Formula	Space group	Case	experiment	Functional	Remark	Result
HgGa2S4	Fmm2	-	HgGa2S4 (I-4): volume 22.21 Å³/atom (diffraction)	r²SCAN	-	V/N 22.6 Å3/atom
GaNbC2	P6_3mc	-	-	PBE	-	formation energy per atom 0.31 eV atom⁻¹
ordered Mg0.75Zn0.25O	P-3m1	P-3m1 configuration, 50% heteroatomic pairs	-	PBE	-	energy relative to the P-6m2 ordering -0.229 meV per atom
In2GaS3	Immm	+1.5% biaxial strain in the (001) plane	-	PBE	-	maximum distance from S to its first-shell neighbors 2.904 Å; lattice strain perpendicular to the (001) planes -1.218 %
HfSnO4	R-3m	at 5 gigapascals	-	HSE06@PBE	-	calculated Eg 4.04 eV
Au7Ag	Pmmm	-	-	PBE+D3(BJ)+SOC	-	calculated Eg 0.00 eV
MgZnSn2O6	R3	under biaxial strain of +1.5% in the (0001) plane	-	PBEsol	doubtful	hole eff. mass (directional harmonic avg.) 1.913 m0
TiO2(B)	C2/m	+3.6% uniaxial strain along [010], other dimensions held	unstrained TiO2 (anatase, I41/amd): smallest direct gap 3.5 eV	GFN1-xTB (tight binding)	-	calculated min. direct gap 2.092 eV
MoSSe	-	sheet	-	LDA+SOC	doubtful	E_vac − EF 4.69 eV
Li2MnFeO4	I-4m2	uniaxial strain ∥ [110]: -2%	-	PBE	doubtful	magnetization M 0.99 μB/atom
Na4RuIrO6	C2	uniaxial strain ∥ [100]: +1%	-	PBEsol	-	calculated Eg 0.18 eV
GaSc5N6	P-3m1	-	-	PBE	-	calculated Eg 0.22 eV